Compound	Symmetry	Case	Method	Remark	Result	measured
monoclinic GaIn2PAs2	#8	-1% biaxial strain parallel to (001)	HSE06+D4	-	calculated bandgap 1.03 eV	-
rorisite (CaFCl)	#129	-	PET-OMat-S (machine-learned potential)	-	average volume per atom 17.7 Å3/atom	volume = 17.23 Å³/atom (diffraction)
BaCu2O2	I41/amd	-4.5% biaxial strain in the (100) plane, other dimensions held	PW91	-	calculated bandgap 1.08 eV	-
orthorhombic Ir2W3Ti3	#25	+1.2% biaxial strain parallel to (001)	r2SCAN	-	density of states within about 0.2 eV of the Fermi energy 0.595 states/eV per atom; strain-induced change in total energy 7.087 meV per atom; mean in-plane normal stress in the tension-positive convention 6.280 GPa	-
cubic OsHf	#221	-	PBE	-	average volume per atom 17.2 Å3/atom	volume = 16.99 Å³/atom (diffraction)
W6Cr7	R-3m	-	MACE-MPA-0 (machine-learned potential)	-	average volume per atom 13.6 Å3/atom	-
hexagonal titanium orthosilicate	#187	-	r2SCAN	doubtful	hole conductivity effective mass (directional harmonic mean) 1.695 m₀	-
rhombohedral In2Ag	#160	-	SevenNet-0 (machine-learned potential)	-	E_f -0.02 eV/atom	-
FeI2	P-3m1	+3% biaxial strain in the (0001) plane, other dimensions held	rev-vdW-DF2	-	density of states within about 0.4 eV of the Fermi energy 1.021 states/eV per atom; maximum site-projected spin moment 3.364 Bohr magnetons; strain-induced change in total energy 11.46 meV per atom; mean in-plane normal stress in the tension-positive convention 1.896 GPa	unstrained FeI2 (P-3m1): ordered moment = 3.7 μB (for Fe)
Ca2TiPbO6	Amm2	-	SevenNet-l3i5 (machine-learned potential)	-	average volume per atom 14.3 Å3/atom	-
WVO4	Cmmm	-1% biaxial strain in the (001) plane	PBE	-	calculated bandgap 0.00 eV	-
HfSiC2	P63mc	-	PBE	-	hole conductivity effective mass (directional harmonic mean) 0.385 m₀	-